CdCl2 (cadmium chloride) (P-3m1) / PET-OMAD-S+D3(BJ) (machine-learned potential) / cell volume per atom 23 A^3/atom; vs expt.: CdCl2 (R-3m): volume 24.94 Å³/atom (diffraction)
HfPI (P3m1) / DFT (LDA) / cell volume per atom 25 A^3/atom